Calculated properties

r2SCAN meta-GGA run on orthorhombic Ta3MoCo2 in Fmm2, No. 42 finished: volume = 14.9 Å³/atom
PET-OMat-S (machine-learned potential) run on trigonal Zr3NbSi2C2 in P3m1, No. 156 finished: volume = 15.7 Å³/atom
HSE12s run on monoclinic Hf2ZrN in C2, No. 5 finished: volume = 17.7 Å³/atom
r2SCAN+SOC run on monoclinic AuGeAs2 in C2/m, No. 12, at 5 GPa finished: volume = 18.9 Å³/atom
r2SCAN meta-GGA run on rhombohedral ScNaTe2 in R3m, No. 160 finished: volume = 32.2 Å³/atom
HSE06 hybrid DFT run on orthorhombic SnGe4Si in Imm2, No. 44, at 1.5 GPa finished: volume = 23.8 Å³/atom
r2SCAN meta-GGA run on hexagonal Ga3N2As in P63mc, No. 186 finished: volume = 14.7 Å³/atom
OFR2 run on double perovskite Ba2ScTaO6 in Fm-3m, No. 225 finished: volume = 13.8 Å³/atom
PET-OMAD-S+D3(BJ) (machine-learned potential) run on zircon-type LuVO4 finished: volume = 12.6 Å³/atom [measured: volume 12.80 Å³/atom (298 K, diffraction)]
GGA-PBEsol run on CaCu5-type SrPt5, +1.2% biaxial strain in the (10-10) plane finished: volume = 18.6 Å³/atom [measured: unstrained SrPt5 (P6/mmm): volume 18.35 Å³/atom (diffraction)]
GFN1-xTB (tight binding) run on tetragonal GeSi2 in I41/amd, No. 141, at 1 GPa finished: volume = 22.5 Å³/atom
GGA-PBEsol run on orthorhombic Y2Ni2Ga in Immm, No. 71, -1.5% biaxial strain in the (001) plane finished: volume = 17.6 Å³/atom
GGA-PBEsol run on triclinic InPO2S2 in P1, No. 1 finished: volume = 21.1 Å³/atom
r2SCAN meta-GGA run on NiGeF6 in R-3 finished: volume = 11.4 Å³/atom
PET-OMAD-S (machine-learned potential) run on hexagonal AgAuI2 in P63/mmc, No. 194 finished: volume = 34.5 Å³/atom
r2SCAN meta-GGA run on tetragonal ordered Mn2RuAl0.5Ga2.5 in I4mm, No. 107 (remark: not the ground state) finished: volume = 14.1 Å³/atom
GGA-PBEsol run on tetragonal ordered Hf0.5Ti1.5Zn in P4mm, No. 99 finished: volume = 16.5 Å³/atom
PET-MAD-S 1.6 (machine-learned potential) run on trigonal ordered In0.5Ga0.5P0.25As0.75 in P3m1, No. 156, at 6 GPa finished: volume = 23.0 Å³/atom
GGA-PBEsol run on rhombohedral HgCrF6 in R-3, No. 148 finished: volume = 13.7 Å³/atom [measured: volume 13.54 Å³/atom (diffraction)]
GGA-PBEsol run on MgY2S3 in P-3m1 finished: volume = 19.5 Å³/atom
r2SCAN meta-GGA run on orthorhombic InGa3AsBi3 in Amm2, No. 38, +1% biaxial strain in the (001) plane finished: volume = 31.4 Å³/atom
DFT-LDA run on zinc-blende CdTe in F-43m, -0.8% uniaxial strain along [110] finished: volume = 33.1 Å³/atom [measured: unstrained CdTe (F-43m): volume 34.01 Å³/atom (diffraction)]
r2SCAN meta-GGA run on tetragonal ordered Mg0.6Zn0.4O in I4/mmm, No. 139 finished: volume = 9.5 Å³/atom
r2SCAN+rVV10 run on orthorhombic SnS in Cmc21, No. 36, -1.5% biaxial strain in the (001) plane finished: volume = 24.4 Å³/atom [measured: unstrained SnS (Pnma): volume 24.19 Å³/atom (diffraction)]
r2SCAN meta-GGA run on orthorhombic Ta2Au in Fmmm, No. 69 finished: volume = 17.6 Å³/atom
PBEsol+D3(BJ) run on hexagonal AgCu5 in P-62m, No. 189 finished: volume = 11.8 Å³/atom
TM run on YScIn2N4 in P2/m, -1.2% biaxial strain in the (001) plane finished: volume = 12.6 Å³/atom
GGA-PBEsol run on tetragonal PdSi in P4/nmm, No. 129 finished: volume = 14.0 Å³/atom [measured: PdSi (Pnma): volume 14.51 Å³/atom (diffraction)]
GGA-PBEsol run on monoclinic BiSbV2O8 in P2, No. 3 finished: volume = 15.7 Å³/atom
GGA-PBEsol run on MgMnC2O6 in R-3, -1% biaxial strain in the (10-10) plane finished: volume = 9.6 Å³/atom
PBEsol0 run on tetragonal LaAsO4 in I41/a, No. 88 finished: volume = 12.9 Å³/atom
HSE12 run on Rh2As in Fm-3m finished: volume = 15.0 Å³/atom